crystal & space group & case & theory & remark & ω$_{max}$(Γ) [cm^-1] & experimental value \\
\hline
monoclinic Na$_{2}$PdO$_{3}$ & C2/m & - & MACE-MPA-0 (machine-learned potential) & without LO-TO splitting & 503 & - \\
hexagonal CaCo$_{5}$ & P6/mmm & - & SevenNet-l3i5 (machine-learned potential) & without LO-TO splitting & 273 & - \\
monoclinic Zr$_{2}$Ta$_{2}$C$_{3}$ & C2/m & - & DFT (PBEsol) & without LO-TO splitting & 685 & - \\
MgTe & F-43m & -0.5% biaxial strain in the (110) plane & DFT (PBEsol) & without LO-TO splitting & 241 & unstrained MgTe (phase not stated): zone-centre TO phonon 235 cm⁻¹ (300 K, Raman spectroscopy) \\
rhombohedral PbRhF$_{6}$ & R$\bar{3}$ & - & SevenNet-l3i5 (machine-learned potential) & without LO-TO splitting & 498 & - \\
triclinic C$_{9}$H$_{8}$INO$_{2}$S & P$\bar{1}$ & at 3 GPa & r2SCAN+D3(BJ) & without LO-TO splitting & 3176 & - \\
monoclinic Lu$_{2}$W$_{2}$C$_{3}$ & C2/m & - & SevenNet-l3i5 (machine-learned potential) & without LO-TO splitting & 734 & - \\
Mg2Pb3Se4Te & Imm2 & - & MACE-MPA-0 (machine-learned potential) & without LO-TO splitting & 243 & - \\
Cs3TaSeTe3 & R3m & - & PET-OMat-S (machine-learned potential) & without LO-TO splitting & 274 & - \\
orthorhombic NiTiO$_{3}$ & Pnma & - & PET-OMat-S (machine-learned potential) & without LO-TO splitting & 735 & NiTiO3 (R-3): highest zone-centre phonon 705 cm⁻¹ (powder, Raman spectroscopy) \\
trigonal AgInTe$_{2}$ & P3m1 & - & DFT (PBEsol) & without LO-TO splitting & 180 & AgInTe2 (I-42d): highest zone-centre phonon 168 cm⁻¹ (far-infrared reflectivity) \\
orthorhombic TiNiSi$_{3}$ & Cmmm & - & PET-OMat-S (machine-learned potential) & without LO-TO splitting & 532 & - \\
Li2PbF6 & P-31m & - & BLYP & without LO-TO splitting & 436 & - \\
InAlSb2 & R3m & +1% biaxial strain in the (0001) plane & DFT (r2SCAN) & without LO-TO splitting & 309 & - \\
orthorhombic C$_{2}$N$_{2}$Se$_{3}$ & Pnma & - & r2SCAN+D3(BJ) & without LO-TO splitting & 2186 & highest zone-centre phonon 2130 cm⁻¹ (powder, ATR FT-IR) \\
tetragonal Pd$_{3}$Zn$_{2}$In & P4/mmm & - & PET-MAD-S 1.6 (machine-learned potential) & without LO-TO splitting & 190 & - \\
orthorhombic Hf$_{2}$CrMoN$_{2}$ & Amm2 & - & DFT (PBEsol) & without LO-TO splitting & 666 & - \\
Lu6CN2 & C2/m & - & MACE-MPA-0 (machine-learned potential) & without LO-TO splitting & 455 & - \\
orthorhombic GaBNSb & Cmm2 & - & rVV10 & without LO-TO splitting & 1168 & - \\
ZrSn2Se6 & P-3m1 & - & rev-vdW-DF2 & without LO-TO splitting & 249 & - \\
orthorhombic Ti$_{5}$Fe$_{3}$ & Cmmm & - & DFT (LDA) & without LO-TO splitting & 331 & - \\
orthorhombic Mg$_{2}$HgS$_{2}$Te & Imm2 & - & MACE-MPA-0 (machine-learned potential) & without LO-TO splitting & 299 & - \\
rhombohedral CoPdSn$_{6}$ & R$\bar{3}$ & - & DFT (r2SCAN) & without LO-TO splitting & 243 & - \\
LaPd2Zn2 & I4/mmm & - & hybrid DFT (HSE06) & without LO-TO splitting & 172 & - \\
KHg4Bi3 & P4/mmm & - & PET-OMat-S (machine-learned potential) & without LO-TO splitting & 106 & - \\
monoclinic Si$_{4}$H$_{8}$N$_{2}$S$_{2}$ & C2/c & - & rVV10 & without LO-TO splitting & 2201 & - \\
rhombohedral Ti$_{3}$Ag$_{3}$Ir$_{2}$ & R$\bar{3}$m & - & SevenNet-l3i5 (machine-learned potential) & without LO-TO splitting & 210 & - \\
trigonal Ni$_{2}$PdSn$_{2}$ & P3m1 & - & PET-OMat-S (machine-learned potential) & without LO-TO splitting & 260 & - \\
orthorhombic HgCdZnSe$_{3}$ & Imm2 & - & DFT (r2SCAN) & without LO-TO splitting & 202 & - \\
orthorhombic TiMoGe$_{2}$Si$_{2}$ & F222 & - & PET-OMat-S (machine-learned potential) & without LO-TO splitting & 400 & - \\
CsMg3ZnSbAs2 & Pmm2 & - & PET-OMat-S (machine-learned potential) & without LO-TO splitting & 290 & - \\
tetragonal Nb$_{5}$WMo$_{4}$ & P4/mmm & - & PET-OMat-S (machine-learned potential) & without LO-TO splitting & 247 & - \\